Calculated properties

Task: estimate the PBEsol result for tetragonal Ag1 Cu1 (space group P4/mmm, #123).
Answer: density of states within about 0.2 eV of the Fermi level 0.288 states/eV per atom, mean Fermi velocity 9.959 10⁵ m/s, shear modulus (Hill average) 43.52 GPa, Young's modulus (Hill average) 118.2 GPa, elastic constant C11 212.9 GPa and elastic constant C12 87.11 GPa

Task: estimate the LDA result for wurtzite BP (-3.6% uniaxial strain along [0001]).
Answer: volume 11 Å³/atom
Experiment gives unstrained BP (F-43m) a volume of 11.77 Å³/atom (diffraction).

Q: What does MACE-MPA-0 (machine-learned potential) give for hexagonal WSi2 (space group P6222) (+1% uniaxial strain along [1-100], other dimensions held) (remark: without LO-TO splitting)?
A: The highest zone-center phonon frequency is 424 cm-1.
In the lab, WSi2 (I4/mmm) shows a highest zone-centre phonon of 450 cm⁻¹ (film, Raman scattering).

Task: estimate the PET-OMat-S (machine-learned potential) result for orthorhombic Rh2 Sb1 Y2 (space group Immm, #71).
Answer: volume 21 Å³/atom

Q: What does PBEsol give for CaAuInGa (space group C2/m)?
A: The formation energy is -0.6 eV/atom.

Task: estimate the HSE06 result for rhombohedral Ga5 In2 Sb7 (space group R3m, #160).
Answer: computed band gap 0.3 eV

Q: What does r2SCAN0 give for trigonal In1 Rb2 S4 Sc1 (space group P-3m1, #164)?
A: The computed smallest direct gap is 4.186 eV.

Task: estimate the PET-MAD-S 1.6 (machine-learned potential) result for monoclinic F2 H3 K5 (space group C2/m, #12).
Answer: formation energy -1.4 eV/atom